First-principles data

rubidium radium cadmium oxide Rb2RaCd2O4 (C2/m, monoclinic) by DFT-HSE06 → calculated band gap 2.49 eV
TaW2Fe9 (R-3m) by DFT-r2SCAN → calculated band gap 0.00 eV
PbFCl-type LaSeF by DFT-r2SCAN → calculated band gap 1.65 eV [experiment: band gap 2.3 eV (powder, diffuse reflectance)]
potassium europium zinc telluride KEuZnTe3 (Cmcm, orthorhombic) by r²SCAN+rVV10 → calculated band gap 0.00 eV
intermetallic SrCaMg2Sn2 (P3m1, trigonal) by DFT-HSE06 → calculated band gap 0.00 eV
C2H5KN3O4PS (P-1, triclinic) by DFT-HSE06 → calculated band gap 5.16 eV
RbZnScF6 (Imma) by DFT-HSE06 → calculated band gap 6.97 eV
cubic BAs by DFT-HSE06 → calculated band gap 1.83 eV [experiment: band gap 1.82 eV (cubic (zinc blende), single crystal, 300 K, UV-visible absorption)]
C13H11NO3S (P-1, triclinic) by DFT-HSE06 → calculated band gap 2.77 eV
SmAgSi (P-62m) by DFT-r2SCAN (remark: 4f levels left out) → calculated band gap 0.00 eV
C6H20N2S6 (P2/c, monoclinic) by DFT-HSE06 → calculated band gap 2.86 eV
defect chalcopyrite CdGa2Te4 by DFT-HSE06 → calculated band gap 2.02 eV
NaCa2GaCl6 (R3) by DFT-HSE06 → calculated band gap 4.87 eV
Cs2PaBr5Cl (I4mm, tetragonal) by DFT-HSE06 → calculated band gap 3.31 eV
K2TeI6 (P21/c, monoclinic) by r²SCAN+rVV10 → calculated band gap 1.81 eV [experiment: optical gap 1.38 eV (optical)]
C10H12Br8MnN6 (P-1, triclinic) by r²SCAN+rVV10 → calculated band gap 2.65 eV
C5H4O3 (P21/c, monoclinic) by r²SCAN+rVV10 → calculated band gap 3.73 eV
Sr2InOsO6 (P21/c) by DFT-HSE06 → calculated band gap 2.50 eV
C4H8Br2CuN2O4 (C2/c, monoclinic) by r²SCAN+rVV10 → calculated band gap 1.37 eV
NaIn2VF6 (R-3m) by DFT-HSE06 → calculated band gap 3.28 eV
Sc3BBi (Pm-3m, cubic) by DFT-r2SCAN → calculated band gap 0.00 eV
calcium lanthanum fluoride CaLaF5 (C2/c, monoclinic) by DFT-HSE06 → calculated band gap 9.03 eV
intermetallic TbCd3 (Cmcm, orthorhombic) by DFT-r2SCAN (remark: 4f levels left out) → calculated band gap 0.00 eV
MgPtTeO6 (P42nm, tetragonal) by DFT-HSE06 → calculated band gap 2.36 eV